Q: What does GGA-PBEsol give for Y3ReB7 (space group Cmcm)?
A: The average volume per atom is 11.6 Å³/atom.
Experimentally, it has a volume of 11.98 Å³/atom (diffraction).

Task: estimate the MACE-MPA-0 (machine-learned potential) result for Au$_{2}$InSb (space group P2$_{1}$/m).
Answer: average volume per atom 23.0 Å³/atom

Task: estimate the r²SCAN result for CuCd (space group Pm$\bar{3}$m).
Answer: average volume per atom 15.7 Å³/atom

Task: estimate the PET-OMAD-S+D3(BJ) (machine-learned potential) result for ScInO$_{3}$ (space group R3c) (under biaxial strain of +0.75% in the (10$\bar{1}$0) plane).
Answer: average volume per atom 12.0 Å³/atom

Task: estimate the DFT-LDA result for AuCu3-type YIn$_{3}$.
Answer: average volume per atom 23.0 Å³/atom
As measured, YIn3 (Pm-3m) has a volume of 24.33 Å³/atom (diffraction).

Q: What does CHGNet 0.3.0 (machine-learned potential) give for TaSTe (space group F$\bar{4}$3m)?
A: The average volume per atom is 26.4 Å³/atom.

Task: estimate the GGA-PBEsol result for Se (space group C2/m).
Answer: average volume per atom 21.8 Å³/atom
Measurements on Se (P21/c) find a volume of 30.13 Å³/atom (diffraction).

Task: estimate the rev-vdW-DF2 result for CdSnO$_{2}$ (space group P4mm) (under an applied pressure of 2 GPa).
Answer: average volume per atom 16.3 Å³/atom

Task: estimate the PBE+D3(BJ) result for Ga$_{2}$Se$_{2}$Te (space group R3m).
Answer: average volume per atom 23.0 Å³/atom
In the lab, Ga2Se2Te (I41md) shows a volume of 28.26 Å³/atom (diffraction).

Task: estimate the PET-OMAD-S (machine-learned potential) result for HfCo2 (space group Fd-3m) (at 3 GPa).
Answer: average volume per atom 12.7 Å³/atom
In the lab, HfCo2 (Fd-3m) at ambient pressure shows a volume of 13.68 Å³/atom (diffraction).

Q: What does SevenNet-l3i5 (machine-learned potential) give for ScLuTi$_{2}$O$_{6}$ (space group P$\bar{3}$m1)?
A: The average volume per atom is 12.0 Å³/atom.

Q: What does GGA-PBEsol give for LiAlNb2O6 (space group Pmm2)?
A: The average volume per atom is 11.4 Å³/atom.

Task: estimate the r2SCAN+D3(BJ) result for ordered NbS$_{1.25}$Se$_{0.75}$ (space group P3m1) (under biaxial strain of +1% in the (0001) plane).
Answer: average volume per atom 20.8 Å³/atom

Task: estimate the GFN1-xTB (tight binding) result for Ti$_{4}$CN$_{3}$ (space group Pmmm).
Answer: average volume per atom 9.4 Å³/atom

Q: What does PET-OMat-S (machine-learned potential) give for Mg$_{14}$SnSb (space group Amm2) (under biaxial strain of -2.4% in the (001) plane)?
A: The average volume per atom is 22.5 Å³/atom.

Q: What does SevenNet-0 (machine-learned potential) give for rutile-type RuO$_{2}$?
A: The average volume per atom is 10.8 Å³/atom.
Experiment gives it a volume of 10.45 Å³/atom (diffraction).

Task: estimate the r²SCAN result for IrRhAl2 (space group P4/mmm) (-1% biaxial strain in the (001) plane).
Answer: average volume per atom 13.2 Å³/atom

Q: What does DFT-LDA give for SnGeTe2 (space group Pmn21)?
A: The average volume per atom is 27.6 Å³/atom.

Task: estimate the PW91 result for YScN2 (space group P4/mmm).
Answer: average volume per atom 13.2 Å³/atom

Q: What does SevenNet-l3i5 (machine-learned potential) give for Nb$_{3}$V$_{3}$As$_{2}$ (space group R32) (+0.8% uniaxial strain parallel to [11$\bar{2}$0])?
A: The average volume per atom is 15.5 Å³/atom.

Task: estimate the GFN1-xTB (tight binding) result for ordered WS$_{0.25}$Se$_{1.75}$ (space group P3m1) (under biaxial strain of +1.6% in the (0001) plane).
Answer: average volume per atom 19.1 Å³/atom

Task: estimate the GGA-PBEsol result for InAl2N3 (space group Immm).
Answer: average volume per atom 9.8 Å³/atom

Q: What does GGA-PBEsol give for Hf3ZrO8 (space group P-4m2)?
A: The average volume per atom is 10.9 Å³/atom.

Task: estimate the GGA-PBE result for WTiO$_{4}$ (space group Cmmm) (+1.5% uniaxial strain parallel to [001]).
Answer: average volume per atom 11.1 Å³/atom

Q: What does GFN1-xTB (tight binding) give for WSSe (space group P-6m2) (P-6m2 order with 35% unlike pairs)?
A: The average volume per atom is 17.8 Å³/atom.

Task: estimate the GGA-PBEsol result for hcp Ti.
Answer: average volume per atom 16.7 Å³/atom
When Ti (P63/mmc) is measured, the volume is 17.64 Å³/atom (diffraction).

Q: What does PET-OMAD-S (machine-learned potential) give for SnSi$_{5}$Ge$_{6}$ (space group C2)?
A: The average volume per atom is 22.2 Å³/atom.

Task: estimate the GGA-PBEsol result for Fe$_{2}$CoNi (space group P4/mmm).
Answer: average volume per atom 11.0 Å³/atom

Q: What does GGA-PBEsol give for Ga8P3As5 (space group P2)?
A: The average volume per atom is 21.6 Å³/atom.

Task: estimate the GGA-PBEsol result for MgCl$_{2}$ (space group Pnnm).
Answer: average volume per atom 21.4 Å³/atom
Experimentally, MgCl2 (P-3m1) has a volume of 22.68 Å³/atom (diffraction).

Q: What does GFN1-xTB (tight binding) give for Ga2In3AlN6 (space group Amm2)?
A: The average volume per atom is 12.4 Å³/atom.

Task: estimate the r²SCAN result for SnGeSb$_{2}$Te$_{5}$ (space group Cm) (+2% uniaxial strain parallel to [001]).
Answer: average volume per atom 33.6 Å³/atom